Simulation summary

Within HSE06, ordered CdS0.75Te0.25 (Pm) is found to have a theoretical energy band gap of 1.32 eV. Mn2Te (Cmcm) was studied in rVV10 (remark: not the ground state; doubtful), where its theoretical energy band gap equals 0.00 eV. Within r2SCAN, SbNO (I2_12_12_1) (-4.5% uniaxial strain along [001]) is found to have a theoretical energy band gap of 1.56 eV. ordered Au2Al0.5Ga0.5 (Pmc2_1) was studied in rMS-RPBEl, where its theoretical energy band gap equals 0.00 eV. InSiO3 (P-31m) (-1% uniaxial strain along [1-100]) was studied in GW (G₀W₀@r2SCAN), where its theoretical energy band gap equals 4.17 eV. Within PBEsol+DMFT, CoFe5 (Amm2) is found to have a theoretical energy band gap of 0.00 eV. Within PBEsol, Pt7Nb6 (R-3m) is found to have a theoretical energy band gap of 0.00 eV. Within LDA, Sn4AgAu2 (R-3m) is found to have a theoretical energy band gap of 0.00 eV. FeHfBa2O6 (Fm-3m) was studied in WC, where its theoretical energy band gap equals 0.00 eV. Within r2SCAN, MgBH5 (C2/c) is found to have a theoretical energy band gap of 4.91 eV. Mn2Pt3Au3 (Pmmm) was studied in HISS, where its theoretical energy band gap equals 0.00 eV. CoNiFe6 (Cmmm) (+6.75% shear strain between [010] and [100]) was studied in HSE06, where its theoretical energy band gap equals 0.00 eV. Within HISS, C2N2S2Se (Pnma) (+3.6% biaxial strain in the (001) plane) is found to have a theoretical energy band gap of 3.71 eV. Within LAK, IrLaAs (I4_1md) (-1.5% uniaxial strain along [100]) is found to have a theoretical energy band gap of 0.00 eV. Experiment gives unstrained IrLaAs (I41md) a band gap of 0 eV (a metal, no gap). Within HSE06, Ag3Nb (P4/nmm) (-1% uniaxial strain along [001]) is found to have a theoretical energy band gap of 0.00 eV. Ca3WO6 (P21/c) was studied in PBEsol, where its theoretical energy band gap equals 3.16 eV. As measured, it has a band gap of 3.6 eV (powder, diffuse reflectance).